LiCaBi [P63mc] was studied in r²SCAN+rVV10, where its average volume per atom equals 25.6 A^3/atom.
W3CrB2 [Fmm2] was studied in DFT-r2SCAN, where its average volume per atom equals 11.7 A^3/atom.
CsAgPO4 [Cmme] was studied in DFT-r2SCAN, where its average volume per atom equals 17.5 A^3/atom.
In experiments on Li2TiF6 (P42/mnm), the volume is 10.64 Å³/atom (diffraction). Within DFT-r2SCAN, Li2TiF6 [Fddd] is found to have an average volume per atom of 11.3 A^3/atom.
MnFe2S4 [R3m] was studied in r²SCAN+rVV10, where its average volume per atom equals 17.7 A^3/atom.
Within DFT-r2SCAN, Li2FeVO4 [Pm] is found to have an average volume per atom of 10.9 A^3/atom.
In experiments on MnWO4 (P2/c), the volume is 11.58 Å³/atom (diffraction). Within DFT-PBEsol, MnWO4 [I41md] is found to have an average volume per atom of 11.0 A^3/atom.
Within DFT-r2SCAN, KGdPt5Cd2 [R-3m] is found to have an average volume per atom of 19.9 A^3/atom.
Ca4Ti3O10 [I4/mmm] was studied in DFT-PBE, where its average volume per atom equals 12.1 A^3/atom.
Lu2SbSe3I3 [Cm] was studied in rev-vdW-DF2, where its average volume per atom equals 33.8 A^3/atom.
SmCu2O4 [C2/c] was studied in DFT-r2SCAN, where its average volume per atom equals 11.3 A^3/atom.
Within vdW-DF-cx, TbYCl6 [P-6] is found to have an average volume per atom of 23.1 A^3/atom.
Within DFT-r2SCAN, Li3CuB2 [P3m1] is found to have an average volume per atom of 12.4 A^3/atom.
Within DFT-r2SCAN, Pt3Pb2S2 [R-3m] is found to have an average volume per atom of 21.9 A^3/atom.
ScCdSbTe [P3m1] was studied in DFT-HSE06, where its average volume per atom equals 30.0 A^3/atom.
Within r²SCAN+rVV10, Tl2PdBr5Cl [Cm] is found to have an average volume per atom of 28.5 A^3/atom.